Computed values

Q: What does revPBE+D3 give for FeAl2O4 (space group Fd-3m) (remark: D3 may have made this false)?
A: The volume is 9.7 Å³/atom.
As measured, it has a volume of 9.69 Å³/atom (diffraction).

Task: estimate the r2SCAN+D3 result for manganese(II) aluminate spinel (space group Fd-3m) (remark: D3 may have made this false).
Answer: isotropic shear modulus 82.4 GPa, isotropic Young's modulus 218 GPa, isotropic Poisson's ratio 0.322, elastic constant C11 281 GPa, elastic constant C12 166 GPa and elastic constant C13 166 GPa
Experimentally, it has a shear modulus of 88.7 GPa (single crystal, Brillouin scattering), a C11 of 271.3 GPa (single crystal, Brillouin scattering) and a C12 of 164.8 GPa (single crystal, Brillouin scattering).

Task: estimate the G0W0 from r2SCAN result for wulfenite (lead molybdenum oxide) (on the r2SCAN structure).
Answer: calculated least direct gap 4.48 eV

Task: estimate the MS2 result for CsCl-type RhGa.
Answer: formation energy -0.73 eV/atom
In the lab, it shows a formation enthalpy of -146 kJ/mol (give or take 0.024, by direct synthesis calorimetry).

Q: What does r2SCAN give for rock-salt EuS (space group Fm-3m)?
A: The spin moment of Eu is 6.79 μB.

Q: What does PBE0 give for Ba$_2$V$_4$Te$_3$O$_{18}$ (space group C2/c)?
A: The formation energy is -2.15 eV/atom.

Q: What does r2SCAN0 give for Sr$_4$V$_2$O$_4$(Se$_2$O$_5$)(SeO$_3$)$_4$ (space group Fdd2) (on the r2SCAN structure)?
A: The calculated least direct gap is 5.10 eV.
Experiment gives it a band gap of 2.66 eV (powder, UV-vis diffuse reflectance).

Q: What does BLYP give for Sr$_2$SnSe$_5$ (space group P2$_1$2$_1$2)?
A: The formation energy is -1.17 eV/atom.